DFT results

formula, symmetry, experiment, functional, longitudinal wave velocity vl [km/s], shear wave velocity [km/s], Debye temperature θD [K]
sylvite (KCl), -, "longitudinal speed of sound 3.92 km/s (298 K), transverse speed of sound 2.19 km/s (300 K, isotropic average from single-crystal constants), Debye temperature 230 K (approximate)", MS2, 4.06, 2.28, 234
rock-salt TiN, Fm-3m, "longitudinal speed of sound 9.4 km/s (Brillouin scattering), transverse speed of sound 5.72 km/s (Brillouin scattering), Debye temperature 650 K", vdW-DF2, 9.58, 5.70, 868
corundum-type V2O3, "R-3c, #167", "longitudinal speed of sound 7.517 km/s (α-Al2O3 type (trigonal), single crystal, 273 K, Hill average, ultrasonic pulse), transverse speed of sound 4.058 km/s (α-Al2O3 type (trigonal), single crystal, 273 K, Hill average, ultrasonic pulse), Debye temperature 580 K", BLYP, 8.10, 4.39, 668
zincblende GaSb, -, "longitudinal speed of sound 4.3 km/s, transverse speed of sound 2.52 km/s, Debye temperature 269 K (from the low-temperature elastic constants, on a single crystal)", MS2, 4.14, 2.43, 260